GW (G0W0 from r²SCAN) gives Li2BeO2 (I-42d) a computed energy gap of 9.05 eV.
HSE predicts that O6UW (P-1, #2) has a computed energy gap of 3.27 eV.
HSE06+D3 gives MgGa2Se4 (magnesium gallium selenide) (P-3m1, #164) a computed energy gap of 1.38 eV. As measured, MgGa2Se4 (defect chalcopyrite-like, tetragonal, I-4) has a band gap of 2.96 eV (powder, 300 K, UV-Vis-NIR diffuse reflectance).
HSE predicts that Ba2O6SrTe (C2/m, #12) has a computed energy gap of 5.27 eV.
HSE gives CaSc2O4 (Fd-3m) a computed energy gap of 5.57 eV.
G0W0 with spin-orbit coupling predicts that KNaMoO4 (Cmcm) has a computed energy gap of 7.76 eV.
HSE predicts that alpha-GeSe (Pnma) has a computed energy gap of 1.38 eV. When it is measured, the band gap is 1.14 eV (orthorhombic, single crystal).
HSE predicts that Ba3P2 (barium phosphide) (Pnma, #62) has a computed energy gap of 1.12 eV.
r²SCAN gives CoGa5Ni4 (R-3m, #166) a computed energy gap of 0.00 eV.
HSE predicts that BaHI (P4/nmm) has a computed energy gap of 3.66 eV.
r²SCANh predicts that B2F2H10Sr3 (P-1, #2) has a computed energy gap of 4.27 eV.
r²SCAN+rVV10 gives HoInCl6 (R-3) (remark: 4f levels left out) a computed energy gap of 3.71 eV.
r²SCAN gives AuPtZr (Cmcm, #63) a computed energy gap of 0.00 eV.
DD-r²SCANH with spin-orbit coupling predicts that CaYCuBr6 (C2) has a computed energy gap of 5.47 eV.
r²SCAN predicts that FeSi2 (iron disilicide) (C2/m, #12) has a computed energy gap of 0.00 eV. Experimentally, FeSi2 (orthorhombic β, Cmce) has a band gap of 0.85 eV (298 K, direct).
HSE predicts that RbSiHSe (C2/m) has a computed energy gap of 1.54 eV.
r²SCAN predicts that AsK2O6Ta (Fm-3m, #225) has a computed energy gap of 2.59 eV.
r²SCAN+rVV10 predicts that BiBrCdO2 (P21/m, #11) has a computed energy gap of 3.05 eV. When BiBrCdO2 (alloy, I4/mmm) is measured, the band gap is 2.76 eV (nanostructure, diffuse reflectance).
DD-RSH-CAM with spin-orbit coupling predicts that Se3SiTl2 (P-1, #2) has a computed energy gap of 2.12 eV. When Se3SiTl2 (phase not stated) is measured, the band gap is 2.1 eV.
HSE gives AlAsGa2Se3 (Cm, #8) a computed energy gap of 1.38 eV.
GW (G0W0 from r²SCAN) predicts that H5Li4Na (R-3m, #166) (start: r²SCAN) has a computed energy gap of 6.05 eV.
HSE predicts that K2HfO3 (Pnma) has a computed energy gap of 5.13 eV.
HSE predicts that Mg4SeTe3 (P-4m2, #115) has a computed energy gap of 3.06 eV.
GW (G0W0 from r²SCAN) gives NaHSeO4 (sodium hydrogen selenate) (P21/c, #14) a computed energy gap of 7.72 eV.
DD-r²SCANH with spin-orbit coupling gives Cl3La3O6W (P63/m, #176) a computed energy gap of 5.36 eV. In the lab, Cl3La3O6W (P63/m) shows an optical gap of 3.84 eV (powder, diffuse reflectance).
HSE predicts that Ba2Ca(O2)3 (C2/c) has a computed energy gap of 3.87 eV.
r²SCAN gives AcGePd (P-6m2, #187) a computed energy gap of 0.00 eV.
r²SCAN+rVV10 predicts that Ca7O8Sr (Fm-3m, #225) has a computed energy gap of 4.05 eV.
HSE gives BaLiSb (Pnma, #62) a computed energy gap of 1.03 eV.
optB86b-vdW predicts that ZrSe4I (Cmc21) has a computed energy gap of 0.00 eV.
r²SCAN+rVV10 gives F5Pb2Rb (I4/mcm, #140) a computed energy gap of 4.37 eV.
HSE predicts that Dy2GeI2 (R-3m, #166) (remark: 4f levels left out) has a computed energy gap of 0.44 eV.